[r²SCAN+D3(BJ)] SeF6 (selenium(VI) fluoride) (Im-3m), at a pressure of 6 GPa: calculated band gap = 4.91 eV
[DFT (PBEsol)] MgVBr6 (R-3), (0001) biaxial strain, ε∥ = +3%, ε⊥ = 0: density of states within about 0.2 eV of the Fermi level = 0.643 states/eV per atom, spin polarisation near the Fermi level = 99.99 %, largest spin moment on one atom = 1.203 μB, energy relative to the unstrained cell = 7.332 meV/atom, mean in-plane stress, positive in tension = 1.400 GPa
[HSE06+D3(BJ)] Ag2TeBr6 (R-3): mean electron effective mass = 1.76 electron masses
[HSE06 hybrid DFT] SnMoSeTe3 (P-6m2) (remark: doubtful: it includes the strain energy of another functional's geometry): formation energy = -0.12 eV per atom
[r2SCAN meta-GGA] Mo2Si (P-31m), +0.75% equibiaxial strain in (0001): volume = 17.7 Å³ per atom
[DFT (PBEsol)] AlInCr2O8 (P-3m1) (remark: without LO-TO splitting): highest zone-center phonon frequency = 1018 cm⁻¹
[r2SCAN meta-GGA] Y4In3GaO12 (P-1): lattice constant a = 5.418 Å, lattice constant b = 5.753 Å, lattice constant c = 8.024 Å, density = 6.386 g/cm³, mean distance to the nearest neighbour = 2.113 Å
[r²SCAN+rVV10] Fe2B (iron hemiboride) (I4/mcm) (remark: doubtful): volume = 9.1 Å³ per atom [measured: volume 9.24 Å³/atom (diffraction)]
[r2SCAN meta-GGA] W5Ge (Cmmm): volume = 15.6 Å³ per atom
[DFT-LDA] Li3Tl (Fm-3m): volume = 16.8 Å³ per atom [measured: volume 18.55 Å³/atom (diffraction)]
[r2SCAN meta-GGA] LiNbO3-type TiNiO3 (remark: not the ground state): shear modulus (Hill average) = 85.07 GPa, Young's modulus (Hill average) = 224.0 GPa, elastic constant C11 = 334.8 GPa, elastic constant C12 = 151.6 GPa, elastic constant C13 = 141.4 GPa, elastic constant C33 = 299.5 GPa
[PET-OMAD-S (machine-learned potential)] Sn3Hg3Se2Te4 (C2/m), C2/m site ordering, fraction of unlike pairs = 50%: elastic Debye temperature = 146.5 K